First-principles data

Crystal  Space group  Case  Functional  Remark  Result  experiment
monoclinic W2HfN3  P2/m  -  GGA-PBE  -  cell volume per atom 10.7 Å^3/atom  -
orthorhombic PbSnO3  Amm2  -1.2% (001) biaxial strain  AM05  -  calculated minimum direct band gap 1.648 eV  unstrained PbSnO3 (Fd-3m): band gap = 2.8 eV (powder, UV-vis diffuse reflectance)
alpha-PbO2-type SnO2  Pbcn  -2.25% uniaxial strain along [100]  vdW-DF-cx  -  cell volume per atom 12.0 Å^3/atom  unstrained SnO2 (P42/mnm): volume = 11.91 Å³/atom (diffraction)
orthorhombic TaTi  Cmmm  at the lattice parameters of TiMo  PET-MAD-S 1.6 (machine-learned potential)  without LO-TO splitting  top zone-centre optical mode 230 1/cm  -